crystal	symmetry	system	theory	remark	result	measured
rhombohedral LiNaNb2O6	R3, No. 146	neutral Li_i, 40-atom cell, from the pure elements	PW91	doubtful: it includes the strain energy of another functional's geometry	E_form -0.46 eV	-
wurtzite CdSe (10-10) surface	P63mc, No. 186	14.9 Å film	rSCAN	-	electron affinity χ 4.54 eV	CdSe (P63mc): electron affinity = 4.87 eV (photoemission ionisation energy minus band gap)
rhombohedral BiSbSe2Te	R3m, No. 160	-	PBE+D3(BJ)	-	V/N 28.8 Å³/atom	-
orthorhombic Sn2Zr	Fddd, No. 70	-	PBE	-	density of electronic states g(E) within roughly 0.2 eV on either side of the Fermi level 0.374 states/eV per atom	-
rock-salt PbSe (110) surface	-	19.2 Å film	LDA	-	average nearest-neighbour interatomic distance 2.923 Å; extent of the slab's atomic coordinates along the surface normal 16.99 Å; shortest interatomic distance 2.856 Å	-
ScSi2NbO8	I-4m2	Ge substituting for Si (site 1 of 2), 1 in 6	r2SCAN	-	cell parameter a 6.514 Å; length of lattice vector c 5.970 Å; mean dopant-site bond length (CN = 4) 1.727 Å; relative change in mean atomic volume 1.412 %	-
trigonal Al4As2PSb (11-20) surface	P3m1, No. 156	8.2 Å film	r2SCAN	-	E_vac − E_VBM 5.41 eV	-
Mg	-	thin film exposing the (10-11) face, about 11 Å thick, with Zn for the outermost Mg	PBE+D3(BJ)	-	E_vac − EF 3.75 eV	-
monoclinic As2Cl2ScV	Pm, No. 6	-	PBE+D3(BJ)	-	V/N 21.2 Å³/atom	-
WMoSi4	C2/m	neutral Si vacancy (next to 3 Mo, 5 Si and 2 W), 36-atom cell	WC	-	density of electronic states g(E) within roughly 0.4 eV on either side of the Fermi level 0.299 states/eV per atom	-
HfO4Sn	-	thin film exposing the (010) face, about 10 Å thick ({110} on the underlying tetragonal axes), with Se for the outermost O	PBEsol	-	E_vac − EF 4.41 eV	-
trigonal C2NTa6 (11-20) surface	P312, No. 149	10.8 Å film	PET-MAD-S 1.6 (machine-learned potential)	-	surface energy σ 3.71 J/m²	-
hexagonal CNNbTa	P-6, No. 174	-	r2SCAN	-	enthalpy of formation -0.84 eV per atom	-
MgZnO2	P4/mmm	Li substituting for Zn, under -1.5% of biaxial strain in the (001) plane, 1 in 8	r2SCAN+D4	doubtful: it includes the strain energy of another functional's geometry	ΔE_sub -0.13 eV	-
GeO3Zn ilmenite	-	neutral V_Ge, 40-atom cell	PBE	-	net spin magnetic moment per cell 4 Bohr magnetons; max. atomic spin moment ms 0.479 Bohr magnetons	-
rhombohedral GeMg5	R32, No. 155	neutral V_Mg (next to 2 Ge and 10 Mg), 24-atom cell, Mg-rich	PET-OMat-S (machine-learned potential)	-	E_form 0.62 eV	-
orthorhombic MoSi6W2 (001) surface	C222, No. 21	13.2 Å film	PBE	-	E_vac − EF 4.27 eV	-
cubic Br6Rb2Sn	-	-	SevenNet-l3i5 (machine-learned potential)	-	V/N 36.8 Å³/atom	-
B2 TiZn (110) surface	-	11.0 Å film	PBE	doubtful: it includes the strain energy of another functional's geometry	surface energy σ 1.87 J/m²	-
tetragonal GeMoSi	I4mm, No. 107	-	PET-OMat-S (machine-learned potential)	-	lowest zone-center optical phonon frequency (negative if imaginary) 185.7 cm⁻¹	-
monoclinic PtS4Sn	C2/m, No. 12	-	r2SCAN	doubtful: it includes the strain energy of another functional's geometry	enthalpy of formation -0.50 eV per atom	-
monoclinic GeSe2Sn	P21/m, No. 11	-	rev-vdW-DF2	-	cell parameter a 4.449 Å; lattice parameter b 4.041 Å; length of lattice vector c 11.40 Å; calculated density 5.660 g/cm³; average nearest-neighbour interatomic distance 2.650 Å; lattice angle β of the conventional cell 90.61 deg	-
HfPdSi	Pnma	-	PET-OMAD-S (machine-learned potential)	-	V/N 15.8 Å³/atom	volume = 16.05 Å³/atom (diffraction)
B20 CoSi	P213	neutral N interstitial, 32-atom cell, Si-rich	PBEsol	doubtful	E_form 2.88 eV	-